At the DFT (r2SCAN) level, InPO4·H2O [P-1, triclinic] shows an electrons per atom (filled shells, In 5s) of 0.5, a band centre from the valence band top (filled shells, In 5s) of -6.15 eV, an electrons per atom (filled shells, In 5p) of 0.7, a band centre from the valence band top (filled shells, In 5p) of -4.38 eV, an electrons per atom (filled shells, H 1s) of 0.4 and a band centre from the valence band top (filled shells, H 1s) of -6.89 eV.

According to DFT (r2SCAN), LaYNi2Ge4 [Amm2, orthorhombic] has a volume of 18.5 Å³/atom.

According to DFT (r2SCAN), Pt2Cm5O12 [C2/m, monoclinic] has an electrons per atom (filled shells, O 2p) of 4.8 and a band centre from the Fermi level (filled shells, O 2p) of -3.21 eV.

At the r2SCAN+rVV10 level, C12H15ClN2O5 [P-1, triclinic] shows an energy above hull of 182 meV/atom, a cohesive energy of 4.78 eV/atom and a density of 1.55 g/cm³.

According to r2SCAN+U, ScHfWO6 [P42nm, tetragonal] has an energy of formation of -3.21 eV/atom.

At the r2SCAN+rVV10 level, SrZn2Sb2 [P-3m1] shows a colour CIELAB (L*) of 73, a colour CIELAB (a*) of -1, a colour CIELAB (b*) of -3 and a colour CIELAB (C*) of 3.

At the DFT (r2SCAN) level, Pt4CuZn8 [Pmm2, orthorhombic] shows a mean Bader charge (Pt) of -0.86 e, a mean Bader charge (Cu) of 0.02 e and a mean Bader charge (Zn) of 0.43 e.

According to r2SCAN+rVV10, Cs3TcN3 [C2/m, monoclinic] has a hole mass (at 4° from [101]) of 0.83 m_e, a hole mass (along b) of 3.4 m_e and a hole mass (at 4° from [10−1]) of 4.4 m_e.

According to r2SCAN+U, SrLa3Ti4O12 [P1, triclinic] has a field gradient Vzz (Sr) of -4.71 ×10²¹ V/m², a field gradient's asymmetry (Sr) of 0.45, a quadrupole coupling size (Sr) of 34.7 MHz and a highest NQR line (Sr) of 5.69 MHz.

According to DFT (r2SCAN), Ti4V2In3N3 [C2/c] has a volume of 14.0 Å³/atom.

At the r2SCAN+U level, VPO4 [Pnma] shows a largest spin moment within a sphere of 1.52 μB and a best other order less best altermagnet of -9.7 meV per magnetic atom. In experiments on VPO4 (Cmcm), the ordered moment is 0.8 μB (for V, 2 K, neutron powder diffraction).

According to r2SCAN+rVV10 shifted to the HSE06 gap, Bi2Sn2Te2S3 [P-3m1] has a calculated onset above band gap of 0.48 eV, an onset of direct absorption at 10 per μm of 1.41 eV, a direct absorption at 589 nm of 54 per μm and an efficiency of an ideal solar cell 0.5 μm thick by direct absorption of 8.4 %.

At the DFT (r2SCAN) level, TaRuIrPt [Pmmm, orthorhombic] shows an electrons per atom (filled shells, Ta 5d) of 3.8, a band centre from the Fermi level (filled shells, Ta 5d) of -3.65 eV, an electrons per atom (filled shells, Ru 4d) of 7.3, a band centre from the Fermi level (filled shells, Ru 4d) of -2.78 eV, an electrons per atom (filled shells, Ir 5d) of 7.9 and a band centre from the Fermi level (filled shells, Ir 5d) of -3.53 eV.

According to r2SCAN+U, CaNi2(PO4)2 [C2/c] has a distance to the next valence band of its spin of 0.01 eV.

According to DFT (r2SCAN), MnPd12Au3 [P4/mmm] has a site moments (Mn) of 4.19 μB.

At the r2SCAN+U level, PbFeO4 [P2/c] shows a bulk modulus of 150 GPa.